Calculated properties

cubic Laves phase Al2Gd / DFT-r2SCAN / shear modulus: 68.5 GPa / tensile modulus: 161 GPa / ν: 0.17 / density: 5.72 g/cc / bulk modulus B: 81.7 GPa / universal anisotropy index A^U: 0.01; vs experiment: density 5.689 g/cm³ (X-ray density), bulk modulus 75.3 GPa